We ran revPBE+U+D4 on trigonal Mg2ZnO3 in P-3m1 and found that its calculated smallest direct gap is 2.652 eV. We ran GGA-PBEsol on hexagonal TiS in P-6m2 (remark: doubtful) and found that its density of states within about 0.2 eV of the Fermi level is 0.186 states/eV per atom. We ran MACE-MPA-0 (machine-learned potential) on hexagonal La2O3 (+3% axial strain along [11-20] at fixed cross-section) (remark: without LO-TO splitting) and found that its highest zone-center phonon frequency is 401 cm-1. Experimentally, unstrained La2O3 (P-3m1) has a highest zone-centre phonon of 408 cm⁻¹ (single crystal, Raman spectroscopy). When Sc in Fm-3m is calculated with LDA (VWN), the density of states within about 0.2 eV of the Fermi level is 1.816 states/eV per atom and the mean Fermi velocity is 2.779 10⁵ m/s. When normal spinel Mg2TiO4 in Fd-3m (at 10 GPa) is calculated with GGA-PBEsol, the calculated band gap is 4.66 eV. When monoclinic ordered Ga0.75Al0.25Sb in Cm is calculated with GW (G0W0@PBE), the calculated smallest direct gap is 0.884 eV. When monoclinic In2P3 in C2/m is calculated with GGA-PBE, the formation energy is 0.08 eV/atom. When rhombohedral BaTiO3 in R3m (-1.5% uniaxial deformation along [0001]) is calculated with rigid-ion Morse (force field) (remark: doubtful), the energy relative to the unstrained cell is 2.860 meV/atom and the uniaxial stress, positive in tension is -4.757 GPa. We ran PBE+D3(BJ) on InP (+3.6% shear, axes [110] and [001]) and found that its lowest optical phonon at the zone centre (negative if imaginary) is 296.2 cm⁻¹. We ran GGA-PBEsol on cubic InS in Fm-3m and found that its density is 5.605 g/cm³, its mean distance to the nearest neighbour is 2.792 Å, its lattice constant a is 5.583 Å and its shortest distance from In to another atom is 2.792 Å. In experiments on InS (Pnnm), the density is 5.18 g/cm³. We ran HSE on FeAs2 in Pnnm and found that its calculated smallest direct gap is 1.588 eV. We ran MACE-MPA-0 (machine-learned potential) on HfCoB in P-62m (remark: without LO-TO splitting) and found that its highest zone-center phonon frequency is 478 cm-1.